Task: estimate the r2SCAN result for cubic TcBaO3 in Pm-3m.
Answer: average volume per atom 13.1 Å3/atom

Q: What does r2SCAN give for MnTe in F-43m?
A: The average volume per atom is 31.4 Å3/atom.
When MnTe (P63/mmc) is measured, the volume is 25.70 Å³/atom (300 K, diffraction).

Task: estimate the r2SCAN result for MnFe6Si in Cmmm.
Answer: average volume per atom 11.6 Å3/atom

Q: What does r²SCAN+rVV10 give for cubic Mn3MgCu2O8 in P4332?
A: The average volume per atom is 9.9 Å3/atom.

Task: estimate the r2SCAN result for orthorhombic Ga2Th3S2 in Immm.
Answer: average volume per atom 25.4 Å3/atom

Q: What does r²SCAN+rVV10 give for monoclinic BiOS in P21/m?
A: The average volume per atom is 19.5 Å3/atom.

Task: estimate the r2SCAN result for orthorhombic Al3Mo2Sr3 in Cmcm.
Answer: average volume per atom 27.0 Å3/atom

Q: What does r2SCAN give for V2Cr3Si in Cmcm?
A: The average volume per atom is 12.7 Å3/atom.

Q: What does r2SCAN give for rhombohedral CuCoVTiCa in R-3m?
A: The average volume per atom is 18.9 Å3/atom.

Task: estimate the r2SCAN result for hexagonal ZnSr2SeO6 in P63/mmc.
Answer: average volume per atom 13.1 Å3/atom

Task: estimate the r2SCAN result for Ga in Cmcm.
Answer: average volume per atom 20.0 Å3/atom
When Ga (Cmce) is measured, the volume is 19.59 Å³/atom (diffraction).

Q: What does r2SCAN give for NbWO4 in I41md?
A: The average volume per atom is 11.4 Å3/atom.